Simulation summary

RbCo2In9 in P6/mmm, #191; DFT-r2SCAN; magnetization M 0.00 μ_B/atom
CuFe2S6 in Pnnm, #58; DFT-PBE; magnetization M 0.00 μ_B/atom
Li2SrCaH6 in P4/mmm, #123; r²SCAN+rVV10; magnetization M 0.00 μ_B/atom
BaSrCaN2 in P3m1, #156; DFT-r2SCAN; magnetization M 0.00 μ_B/atom
MnNi2Be2 in I4mm, #107; DFT-r2SCAN; magnetization M 0.00 μ_B/atom
Ho2CoPa4O14 in P42/mnm, #136; r²SCAN+U (remark: 4f moments left out; the magnetic order is undecided); magnetization M 0.14 μ_B/atom
Cs2KAlAs2 in Immm, #71; r²SCAN+rVV10; magnetization M 0.00 μ_B/atom
Cs2CdHf2O6 in I4/mmm, #139; DFT-HSE06; magnetization M 0.00 μ_B/atom
RbGd2F7 in Cmcm, #63; DFT-PBE; magnetization M 0.00 μ_B/atom
CsRbSe2 in Imm2; DFT-r2SCAN; magnetization M 0.00 μ_B/atom
Tl2TeBr6 in I4/m, #87; r²SCAN+rVV10; magnetization M 0.00 μ_B/atom
Mn2FePd6Zn in I-4m2, #119; DFT-r2SCAN; magnetization M 0.00 μ_B/atom
Tl2SbF5 in Cm, #8; PBE0; magnetization M 0.00 μ_B/atom
GdYb3O4F in R3m; DFT-r2SCAN; magnetization M 0.00 μ_B/atom
TlAgV2O6 in C2/c; DFT-r2SCAN; magnetization M 0.00 μ_B/atom
NaSbO2(OH)2 in P21/c, #14; r²SCAN+rVV10; magnetization M 0.00 μ_B/atom
VMo2C2 in Pbcn, #60; DFT-r2SCAN; magnetization M 0.00 μ_B/atom
Mo2ZnN in P63mc, #186; DFT-r2SCAN; magnetization M 0.00 μ_B/atom
Zn4MnTe5 in I-4; r²SCAN+rVV10; magnetization M 0.00 μ_B/atom
PaRuSb in F-43m; DFT-r2SCAN; magnetization M 0.00 μ_B/atom
LaAu2 in Imma, #74; DFT-PBE; magnetization M 0.00 μ_B/atom
IrSeBr in Pnma, #62; r²SCAN+rVV10; magnetization M 0.00 μ_B/atom
Zr5Os4Cu in P4/nmm, #129; DFT-r2SCAN; magnetization M 0.00 μ_B/atom
Ba2TiNbO6 in Fm-3m, #225; DFT-PBE; magnetization M 0.00 μ_B/atom
Lu2MnPt2 in Cmce, #64; DFT-r2SCAN; magnetization M 0.00 μ_B/atom
IrAu4Zn5 in P4/mmm, #123; DFT-r2SCAN; magnetization M 0.00 μ_B/atom
BaSi(BO3)2 in C2/c, #15; DFT-r2SCAN; magnetization M 0.00 μ_B/atom
LiB9 in P63/mmc, #194; DFT-PBE; magnetization M 0.00 μ_B/atom
CrGeTe3 in R-3, #148; r²SCAN+rVV10; magnetization M 0.60 μ_B/atom [expt.: net moment = 0.6 μB/atom (roughly, at 2 K, by SQUID magnetometry, on a single crystal)]
K3BS3 in R3m, #160; DFT-r2SCAN; magnetization M 0.00 μ_B/atom
Ta5Ir2B12 in R3m, #160; DFT-PBE; magnetization M 0.00 μ_B/atom
antifluorite Na2Te; r²SCANh; magnetization M 0.00 μ_B/atom